Calculated properties

Sn2PbCaO6 [#25], at 12 GPa | r2SCAN | length of lattice vector a: 3.962 Å | b-axis lattice constant: 7.942 Å | c-axis lattice parameter: 4.006 Å | calculated density: 7.651 g/cc | mean distance to the closest neighbouring atom: 2.089 Å | shortest center-to-vertex distance in the O coordination polyhedron: 1.967 Å
Mn2Ga5 [P4/mbm], -1.5% biaxial strain in the (001) plane | HSE06 | DOS within ~0.4 eV of E_F: 0.344 states/eV per atom | spin polarization P close to the Fermi level: -12.97 % | largest single-site spin moment (m_max): 3.659 μB; vs expt.: unstrained Mn2Ga5 (P4/mbm): ordered moment = 1.777 μB (for Mn, neutron diffraction)
WAs [#62], on the lattice of WP | TPSS | computed E_g: 0.00 eV
ReTa4Te10 [#8], +1% biaxial strain in the (001) plane | r2SCAN+rVV10 | longest Re bond length in the first coordination shell: 2.731 Å | strain perpendicular to the (001) plane: -0.601 %
Sn5Te7 [P-3m1] | rev-vdW-DF2 | E_form: -0.23 eV per atom
Ag2BaGeSSe3 [#8] | HSE06 | computed E_g: 1.11 eV
Ni2TaHg [#123] | r2SCAN | calculated density: 13.90 g/cc | mean distance to the closest neighbouring atom: 2.627 Å | length of lattice vector a: 3.134 Å | c-axis lattice parameter: 6.067 Å | mean distance d_avg of the 14 nearest atoms from the Hg site: 2.942 Å
TaNb4Ru5 [P2/m] | PET-OMat-S (machine-learned potential) | E_form: -0.24 eV per atom
Ge2H7N3O2 [#2] | HSE06+D3(BJ) | E_form: -0.10 eV per atom
CdGaCsCl6 [#149] | GW (G0W0@r2SCAN) | computed E_g: 6.51 eV
Ga3Co3Fe3Ti2Hf [#44] | PBEsol | V/N: 12.2 A^3/atom
ZrTi3O [#221] | MACE-MPA-0 (machine-learned potential) (remark: without LO-TO splitting) | highest Γ-point phonon frequency: 381 cm⁻¹
C16H20S2 [P-1] | HSE06+D3(BJ) (remark: doubtful: the cell isn't fully relaxed) | computed E_g: 3.39 eV
Ru4Fe2NiAl7 [C2/m] | MS-B86bl | magnetization M: 0.20 μ_B/atom
Cu3Ni2 [#71], -1% biaxial strain in the (100) plane | HISS | V/N: 11.9 A^3/atom
carbon disulphide (CS2) [#136] | optB86b-vdW | bulk modulus K: 6 GPa
Ta4InGa [C2/m] | r2SCAN | shortest center-to-vertex distance in the In coordination polyhedron: 2.936 Å | longest In bond length in the first coordination shell: 2.964 Å
SrHOCl [#186] | PBEsol | computed E_g: 4.97 eV
ordered Cd0.25Hg0.75S [#160], +0.8% uniaxial strain along [1-100] | r2SCAN (remark: doubtful: the gap is so narrow that the bands may be crossed or inverted) | computed direct band gap: 0.079 eV
C3H3BrN2S3 [#11] | HSE06+D3(BJ) | computed direct band gap: 2.358 eV
MnCuSrGe2 [#119] | LDA | V/N: 17.6 A^3/atom
monoclinic zirconium oxide [#14], -4.5% uniaxial strain along [001] | PBEsol | energy difference ΔE with respect to the unstrained lattice: 12.16 meV atom⁻¹ | tension-positive uniaxial stress: -6.956 GPa
MgGaInO4 [#160], +1.6% biaxial strain in the (0001) plane | PET-OMAD-S+D3(BJ) (machine-learned potential) | V/N: 11.7 A^3/atom
Sn8Ni7Cu [#164] | PBEsol | E_form: -0.28 eV per atom
cubic indium(III) nitride | HSE06 | computed direct band gap: 0.479 eV; vs expt.: band gap = 0.61 eV (zincblende, direct)
FeUS3 [#63], +2.4% uniaxial strain along [001], other dimensions held | HSE06 (remark: doubtful: the cell isn't fully relaxed) | largest single-site spin moment (m_max): 3.552 μB | energy difference ΔE with respect to the unstrained lattice: 6.514 meV atom⁻¹ | tension-positive uniaxial stress: 3.945 GPa
AuNb5 [#12] | PBEsol | lowest zone-center optical phonon frequency (negative if imaginary): 104.9 cm⁻¹
BiAgBa [#194] | MACE-MPA-0 (machine-learned potential) | V/N: 33.6 A^3/atom; vs expt.: volume = 32.39 Å³/atom (diffraction)
2H-tungsten telluride, at 4 GPa | rev-vdW-DF2 | median of the optical transition energies: 3.269 eV
SrTeF6 [#12] | r2SCAN | V/N: 21.6 A^3/atom
Ca4AsS2Cl [#139] | HSE06 | bulk modulus K: 50 GPa
ZrBaP2 [#166] | PET-MAD-S 1.6 (machine-learned potential) | C44: 62.69 GPa | polycrystalline Poisson's ratio ν (Hill average): 0.218 | longitudinal sound speed in the polycrystalline material: 5.400 km/s | isotropic aggregate V_S: 3.242 km/s | Debye temperature from elastic constants: 365.1 K